VW₃N₄ (P6̄m2) by r2SCAN => ΔHf -0.49 eV atom⁻¹
HgMgBi (P4/nmm) by SevenNet-0 (machine-learned potential) => C44 3.56 GPa, Poisson's ratio (Hill) 0.432, polycrystalline longitudinal sound velocity 2.227 km s⁻¹, aggregate shear-wave velocity VS 0.771 km s⁻¹, elastic Debye temperature θD 87.42 K
MAX-phase Ti₂CGe by PBEsol => phonon contribution to the basal-plane electrical resistivity at 300 K 14.96 uOhm cm, ρc (phonon-limited, 300 K) 19.01 uOhm cm, electron-phonon mass enhancement parameter λ 0.324, electronic mean free path ℓ at 300 K 8.739 nm [observed: resistivity = 30 μΩ cm (211 MAX phase, 300 K)]
RuAl (Pm-3m), on the lattice of NiAl by PBEsol => density of states within about 0.2 eV of the Fermi energy 0.654 states/eV per atom, ⟨vF⟩ 6.534 10⁵ m/s, modulus of rigidity (Hill average) 166.2 GPa, Hill-averaged Young's modulus 431.9 GPa, C11 530.6 GPa, C12 272.6 GPa [observed: unstrained RuAl (Pm-3m): shear modulus = 106 GPa (polycrystal, experimental column of Table 8); unstrained RuAl (B2, Pm-3m): Young's modulus = 267 GPa]
rock-salt PbSe (Fm3̄m) by PBEsol (remark: doubtful) => mean coefficient of linear thermal expansion at T = 300 K 19.78 ppm/°C, Grüneisen constant γ at 300 K 2.218 [observed: linear thermal expansion coefficient = 19 10⁻⁶/K (298 K), Grüneisen parameter = 1.65 (NaCl type)]
L10 PtZn (P4/mmm), at 7.5 GPa by PBEsol => C13 211.0 GPa, C33 281.6 GPa, C44 108.3 GPa, Poisson's ratio (Hill) 0.343, polycrystalline longitudinal sound velocity 4.715 km s⁻¹, aggregate shear-wave velocity VS 2.303 km s⁻¹
GaBNP (P3m1), under biaxial strain of +3% in the (0001) plane by PBE => hole eff. mass (directional harmonic avg.) 0.379 m_e
fluorite CdF₂, under 9 GPa pressure by PBEsol => hole eff. mass (directional harmonic avg.) 2.810 m_e
Al2PSb (P-4m2), +1.5% uniaxial strain along [001] by PBEsol => C13 47.92 GPa, C33 103.0 GPa, C44 44.50 GPa, total energy per atom referenced to zero strain 1.164 meV atom⁻¹, uniaxial stress (tension positive) 1.037 GPa, Poisson's ratio (Hill) 0.270
B1 SrTe by HSE06@PBE => theoretical VBM–CBM gap 2.39 eV [observed: smallest direct gap = 3.6 eV (optical spectroscopy)]
ZnO (F-43m), -1.2% biaxial strain in the (001) plane by PET-OMat-S+D3(BJ) (machine-learned potential) => V/N 12.0 A^3/atom [observed: unstrained ZnO (P63mc): volume = 11.90 Å³/atom (298 K, diffraction)]
CuAu-ordered InGaP2 (P-4m2), -2% biaxial strain in the (001) plane by MACE-MPA-0 (machine-learned potential) => total energy per atom referenced to zero strain 6.365 meV atom⁻¹, direction-averaged in-plane stress σip (positive for tension) -2.161 GPa